Calculations on MgHg$_2$Zn$_2$Te$_5$ [I-4m2] with DD-r2SCANH yield a calculated direct band gap of 1.244 eV.
With DD-r2SCANH, we obtain for AlB$_3$N$_4$ [P-4m2] (3 GPa) a calculated direct band gap of 5.651 eV.
With GGA-PBEsol, we obtain for Al$_3$InS$_6$ [Cm] (+1% (001) biaxial strain) a calculated direct band gap of 2.323 eV.
With r²SCAN, we obtain for Sr$_2$IrH$_5$ [I4mm] a calculated direct band gap of 0.802 eV.
With HSEsol, we obtain for PbCd$_2$SeTe$_2$ [Cm] (+1.5% uniaxial deformation along [010], cell otherwise fixed) a calculated direct band gap of 2.027 eV.
Calculations on FrKF2 [R-3m] (-2.4% biaxial strain in the (0001) plane) with HSE yield a calculated direct band gap of 7.138 eV.
Calculations on Ba2SrSO6 [Fm-3m] (at 4.5 GPa) with HSE yield a calculated direct band gap of 5.767 eV.
Calculations on wurtzite ZnO [P63mc] with HSE yield a calculated direct band gap of 2.514 eV. When it is measured, the band gap is 3.2 eV (300 K).
With ωB97X, we obtain for LiScSn$_2$O$_6$ [R3] (at the lattice parameters of LiAlSn$_2$O$_6$) a calculated direct band gap of 10.07 eV.
With PBE0-1/3, we obtain for γ-P$_3$N$_5$ (4 GPa) a calculated direct band gap of 6.372 eV.
With HSE, we obtain for HgInI [F-43m] a calculated direct band gap of 2.447 eV.
With HSEsol, we obtain for SnZrCl$_6$ [R-3] (at the lattice parameters of SnZrBr$_6$) a calculated direct band gap of 3.359 eV.
Calculations on Ga2Al3As5 [Cm] (-2.4% uniaxial strain along [100], other dimensions held) with HSE yield a calculated direct band gap of 2.198 eV, a strain energy E$_s$ of 6.344 meV per atom and a uniaxial normal stress (compression negative) of -3.744 GPa.
With HSE, we obtain for Ge$_3$SiO$_8$ [C2/m] a calculated direct band gap of 4.403 eV.
With GGA-PBEsol, we obtain for K$_2$SrPb$_2$Se$_4$ [C2/m] a calculated direct band gap of 1.021 eV.
With HSE, we obtain for Ga$_2$AlN$_3$ [Imm2] (+2% (001) biaxial strain) a calculated direct band gap of 3.603 eV. As measured, Ga2AlN3 (alloy, P63mc) has a band gap of 4.09 eV (film, photoluminescence peak).